{"compound": "SnGaSrH", "space_group": "#156", "method": "a learned potential, on slabs that it relaxed and DFT didn't", "weighted surface energy ⟨γ⟩ from the Wulff construction (slabs optimised with an ML potential, not with DFT) [J m-2]": 0.86, "surface area share of the dominant form in the equilibrium morphology (slabs relaxed by ML potential, not DFT) [%]": 33, "Wulff shape flatness (MLIP-relaxed slabs, no DFT relaxation)": 1.06, "Wulff shape elongation (MLIP-relaxed slabs, no DFT relaxation)": 1, "Wulff shape sphericity (MLIP-relaxed slabs, no DFT relaxation)": 0.96}
{"compound": "KTh2Si6", "space_group": "P6/mmm", "system": "(0001) surface", "method": "DFT (PBE)", "surface formation energy [J m-2]": 0.41}
{"compound": "α-PbO2-type SnO2", "method": "r2SCAN meta-GGA", "calculated E_g [eV]": 2.07, "measured": "SnO2 (Pbcn): band gap 3.74 eV (film, optical transmission)"}
{"compound": "La3CNF2", "space_group": "P21/m", "method": "r2SCAN meta-GGA", "heat of formation [eV per atom]": -2.23}
{"compound": "K2HgCl2F2", "space_group": "I4/mmm", "method": "r2SCAN meta-GGA", "hole effective mass in the heaviest direction [m0]": 38.48, "splitting between the top two valence bands at the VBM [eV]": 0.20, "smallest splitting between the lowest and next conduction bands near the conduction band minimum [eV]": 3.81, "minimum splitting between the top two valence bands near the VBM [eV]": 0.20}
{"compound": "+1.5%-strained Pd/Pt(111) surface at 100 Pa and 140 °C", "method": "VASP (RPBE)", "remark": "counted from water less hydrogen", "ΔE_O [eV]": 1.22}
{"compound": "MgNiSi", "space_group": "Pnma", "method": "DFT-LDA", "heat of formation [eV per atom]": -0.50}
{"compound": "KVO3·H2O", "space_group": "#4", "method": "r2SCAN meta-GGA", "V/N [Å³ per atom]": 12.8}